DFT results

Q: What does DFT-r2SCAN give for AlGa2 (I4/mmm) (remark: doubtful: the k-mesh, or the interpolation on it, may be too coarse)?
A: The lattice constant a is 2.937 Å and the lattice constant c is 11.80 Å.

Task: estimate the DFT-r2SCAN result for Zr$_2$AuAg (Pmma).
Answer: lattice constant a 4.963 Å, lattice constant b 4.962 Å, lattice constant c 6.475 Å, density 10.15 g/cm³ and mean distance to the nearest neighbour 2.878 Å

Q: What does DFT-PBEsol give for BaSr2Ti3O9 (P4/mmm)?
A: The lattice constant a is 3.922 Å, the lattice constant c is 11.76 Å, the density is 5.508 g/cm³, the mean distance to the nearest neighbour is 2.114 Å, the shortest distance from Ba to its first shell of neighbours is 2.773 Å and the longest distance from Ba to its first shell of neighbours is 2.822 Å.

Task: estimate the DFT-r2SCAN result for orthorhombic ZnGeN$_2$ (uniaxial [001] strain of +1%).
Answer: lattice constant a 5.442 Å, lattice constant b 6.420 Å, lattice constant c 5.245 Å, density 6.017 g/cm³, mean distance to the nearest neighbour 1.903 Å and shortest distance from Ge to its first shell of neighbours 1.857 Å
When ZnGeN2 (Pna21) is measured, a = 5.45 Å (powder, neutron diffraction, on the paper's own axes).

Task: estimate the HSE06+D3 result for 1T-HfSe$_2$ (P$\bar{3}$m1) (uniaxial [1$\bar{1}$00] strain of +1.5%).
Answer: lattice constant a 3.776 Å, lattice constant c 6.320 Å, density 7.223 g/cm³, mean distance to the nearest neighbour 2.661 Å, shortest distance from Se to its first shell of neighbours 2.661 Å and longest distance from Se to its first shell of neighbours 2.674 Å
As measured, unstrained HfSe2 (P-3m1) has a density of 7.46 g/cm³. As measured, unstrained HfSe2 (hexagonal, P-3m1) has a = 3.75 Å.

Task: estimate the DFT-r2SCAN result for Hf$_9$Ni$_{11}$ (I4/m).
Answer: lattice constant a 9.811 Å, lattice constant c 6.383 Å, density 12.17 g/cm³ and mean distance to the nearest neighbour 2.610 Å
Experiment gives Hf9Ni11 (I4/m) a = 9.801, c = 6.532 Å (polycrystal, powder XRD).

Task: estimate the HSE06+D3 result for C$_{20}$H$_{16}$Br$_2$ (P$\bar{1}$) (under biaxial strain of +1.5% in the (001) plane).
Answer: lattice constant a 4.541 Å, lattice constant b 7.585 Å, lattice constant c 12.32 Å, density 1.672 g/cm³, mean distance to the nearest neighbour 1.180 Å and shortest distance from C to its first shell of neighbours 1.083 Å

Q: What does DFT-r2SCAN give for GaAlBi2 (Pmm2) (-1.5% biaxial strain in the (001) plane)?
A: The lattice constant a is 4.441 Å, the lattice constant b is 4.441 Å, the lattice constant c is 19.26 Å, the density is 6.749 g/cm³, the mean distance to the nearest neighbour is 2.739 Å and the shortest distance from Ga to its first shell of neighbours is 2.736 Å.

Task: estimate the r2SCAN+D3(BJ) result for MoReS$_4$ (P$\bar{3}$m1) (at a pressure of 1.5 GPa).
Answer: lattice constant a 3.170 Å, lattice constant c 23.80 Å, density 6.578 g/cm³, mean distance to the nearest neighbour 2.390 Å, shortest distance from Re to its first shell of neighbours 2.374 Å and longest distance from Re to its first shell of neighbours 2.393 Å

Task: estimate the DFT-r2SCAN result for Ga$_7$N$_3$P$_3$As (Imm2).
Answer: lattice constant a 3.618 Å, lattice constant b 3.618 Å, lattice constant c 34.91 Å, density 5.071 g/cm³ and mean distance to the nearest neighbour 2.165 Å

Task: estimate the rev-vdW-DF2 result for GeBi$_2$Sb$_2$Te$_7$ (P$\bar{3}$m1).
Answer: lattice constant a 4.346 Å, lattice constant c 23.83 Å, density 6.934 g/cm³, mean distance to the nearest neighbour 3.060 Å, shortest distance from Bi to its first shell of neighbours 3.076 Å and longest distance from Bi to its first shell of neighbours 3.255 Å

Task: estimate the DFT-r2SCAN result for Sr3Pd3Ga2Sn (Amm2).
Answer: lattice constant a 4.342 Å, lattice constant b 12.54 Å, lattice constant c 7.769 Å, density 6.595 g/cm³ and mean distance to the nearest neighbour 2.818 Å

Task: estimate the DFT-PBEsol result for Mn$_3$FeIr$_{12}$ (Im$\bar{3}$m).
Answer: lattice constant a 7.547 Å, density 19.53 g/cm³ and mean distance to the nearest neighbour 2.664 Å

Q: What does DFT-r2SCAN give for Ca$_3$SiO (Imma)?
A: The lattice constant a is 6.651 Å, the lattice constant b is 9.409 Å, the lattice constant c is 6.676 Å, the density is 2.613 g/cm³, the mean distance to the nearest neighbour is 2.509 Å and the shortest distance from Si to its first shell of neighbours is 3.091 Å.
Experiment gives it a = 6.668, b = 9.43, c = 6.668 Å (single crystal, 295 K, single-crystal XRD, on the paper's own axes).

Task: estimate the DFT-r2SCAN result for Fe$_7$Co$_3$ (P3m1).
Answer: lattice constant a 2.497 Å, lattice constant c 21.53 Å, density 8.110 g/cm³ and mean distance to the nearest neighbour 2.485 Å

Task: estimate the DFT-r2SCAN result for PdNi$_2$B (Cmcm) (under biaxial strain of +0.5% in the (001) plane).
Answer: lattice constant a 2.980 Å, lattice constant b 8.361 Å, lattice constant c 6.624 Å, density 9.441 g/cm³, mean distance to the nearest neighbour 2.097 Å and shortest distance from Pd to its first shell of neighbours 2.277 Å

Task: estimate the DFT-HSE06 result for MgCd6S7 (R3m) (-0.75% biaxial strain in the (0001) plane).
Answer: lattice constant a 4.115 Å, lattice constant c 71.31 Å, density 4.397 g/cm³, mean distance to the nearest neighbour 2.519 Å, shortest distance from Cd to its first shell of neighbours 2.535 Å and longest distance from Cd to its first shell of neighbours 2.549 Å

Task: estimate the HSE06+D3 result for C$_6$H$_{12}$N$_2$O$_8$ (P$\bar{1}$).
Answer: lattice constant a 6.092 Å, lattice constant b 6.096 Å, lattice constant c 7.369 Å, density 1.624 g/cm³ and mean distance to the nearest neighbour 1.095 Å
In experiments on it, a = 6.149, b = 6.198, c = 7.364 Å (single crystal, 120 K, single-crystal X-ray diffraction, on the paper's own axes).

Q: What does DFT-r2SCAN give for Co$_3$CuAl$_4$ (P2/m) (uniaxial [001] strain of +2.4%)?
A: The lattice constant a is 4.071 Å, the lattice constant b is 2.773 Å, the lattice constant c is 8.617 Å, the density is 6.016 g/cm³, the mean distance to the nearest neighbour is 2.445 Å and the shortest distance from Co to its first shell of neighbours is 2.417 Å.

Q: What does DFT-r2SCAN give for Mo$_2$FeB$_2$ (P4/mbm) (under biaxial strain of +0.8% in the (110) plane)?
A: The lattice constant a is 5.782 Å, the lattice constant c is 3.168 Å, the density is 8.446 g/cm³, the mean distance to the nearest neighbour is 2.131 Å, the shortest distance from Mo to its first shell of neighbours is 2.328 Å and the longest distance from Mo to its first shell of neighbours is 2.344 Å.
Experiment gives unstrained Mo2FeB2 (P4/mbm) a = 5.807, c = 3.142 Å (powder) and a density of 8.441 g/cm³.

Task: estimate the DFT-r2SCAN result for Pd$_2$CuSn (Pmmm).
Answer: lattice constant a 3.965 Å, lattice constant b 7.872 Å, lattice constant c 7.922 Å, density 10.61 g/cm³ and mean distance to the nearest neighbour 2.746 Å
In experiments on it, a = 3.94 Å (X-ray powder diffraction, on the paper's own axes) and the density is 10.7 g/cm³ (cabriite, calculated from measured cell, X-ray).

Q: What does DFT-HSE06 give for LaAlS3 (R-3c) (-1.5% uniaxial strain along [1-100])?
A: The lattice constant a is 6.685 Å, the lattice constant c is 15.54 Å, the density is 4.289 g/cm³, the mean distance to the nearest neighbour is 2.468 Å, the shortest distance from S to its first shell of neighbours is 2.377 Å and the longest distance from S to its first shell of neighbours is 2.434 Å.

Q: What does DFT-r2SCAN give for Mn$_6$BGe$_2$ (P$\bar{6}$2m) (uniaxial [11$\bar{2}$0] strain of +1.5%)?
A: The lattice constant a is 6.492 Å, the lattice constant c is 3.154 Å, the density is 6.951 g/cm³, the mean distance to the nearest neighbour is 2.386 Å, the shortest distance from B to its first shell of neighbours is 2.196 Å and the longest distance from B to its first shell of neighbours is 2.197 Å.

Task: estimate the DFT-r2SCAN result for Zr$_2$InN (P6$_3$/mmc) (under biaxial strain of +0.8% in the (0001) plane).
Answer: lattice constant a 3.319 Å, lattice constant c 14.79 Å, density 7.322 g/cm³, mean distance to the nearest neighbour 2.490 Å, shortest distance from N to its first shell of neighbours 2.280 Å and longest distance from N to its first shell of neighbours 2.280 Å
When unstrained Zr2InN (MAX phase, P63/mmc) is measured, a = 3.27, c = 14.83 Å. When unstrained Zr2InN (hexagonal, P63/mmc) is measured, the density is 7.53 g/cm³ (X-ray density).

Q: What does HSE06+D3 give for C12H4P2Se2 (P-1) (at 2 GPa)?
A: The lattice constant a is 3.791 Å, the lattice constant b is 8.229 Å, the lattice constant c is 16.95 Å, the density is 2.337 g/cm³, the mean distance to the nearest neighbour is 1.325 Å and the shortest distance from C to its first shell of neighbours is 1.077 Å.

Task: estimate the HSE06+D3 result for HCl (Pnma) (at a pressure of 6 GPa).
Answer: lattice constant a 4.764 Å, lattice constant b 5.182 Å, lattice constant c 4.472 Å, density 2.193 g/cm³ and change in volume -33.44 %
When HCl (cubic, Fm-3m) at ambient pressure is measured, the density is 1.48 g/cm³ (98.36 K).

Task: estimate the r2SCAN+D3(BJ) result for C$_7$H$_{10}$O$_5$ (P2$_1$) (at a pressure of 2 GPa).
Answer: lattice constant a 4.954 Å, lattice constant c 9.313 Å, density 1.685 g/cm³, mean distance to the nearest neighbour 1.142 Å, shortest distance from O to its first shell of neighbours 0.990 Å and longest distance from O to its first shell of neighbours 1.473 Å

Q: What does DFT-PBEsol give for Pb$_3$Hg$_2$S$_2$Te$_3$ (Cm) (uniaxial [010] strain of -0.8%)?
A: The lattice constant a is 15.02 Å, the lattice constant b is 4.270 Å, the lattice constant c is 10.35 Å, the density is 8.625 g/cm³, the mean distance to the nearest neighbour is 2.835 Å and the shortest distance from Te to its first shell of neighbours is 2.752 Å.

Task: estimate the r2SCAN+rVV10 result for C$_4$H$_{10}$Cl$_2$N$_{10}$Zn (C2/c).
Answer: lattice constant a 13.18 Å, lattice constant b 9.523 Å, lattice constant c 10.83 Å, density 1.945 g/cm³, mean distance to the nearest neighbour 1.249 Å and β of the conventional cell 122.8 °
Measurements on it find a = 13.358, b = 9.694, c = 10.999 Å (single crystal, 120 K, single-crystal X-ray diffraction, on the paper's own axes).

Task: estimate the DFT-r2SCAN result for V$_5$Rh$_6$Ni (Immm) (uniaxial [100] strain of -3%).
Answer: lattice constant a 3.740 Å, lattice constant b 7.234 Å, lattice constant c 11.60 Å, density 9.848 g/cm³, mean distance to the nearest neighbour 2.575 Å and shortest distance from Ni to its first shell of neighbours 2.568 Å

Task: estimate the r2SCAN+D3(BJ) result for CuSn$_2$O$_3$ (P4mm) (uniaxial [110] strain of +0.75%).
Answer: lattice constant a 3.815 Å, lattice constant c 13.17 Å, density 6.045 g/cm³, mean distance to the nearest neighbour 2.081 Å, shortest distance from Sn to its first shell of neighbours 2.201 Å and longest distance from Sn to its first shell of neighbours 2.241 Å

Task: estimate the DFT-r2SCAN result for La3CoAlS7 (P63) (spins ferromagnetic).
Answer: lattice constant a 10.12 Å, lattice constant c 6.161 Å, density 4.419 g/cm³ and mean distance to the nearest neighbour 2.464 Å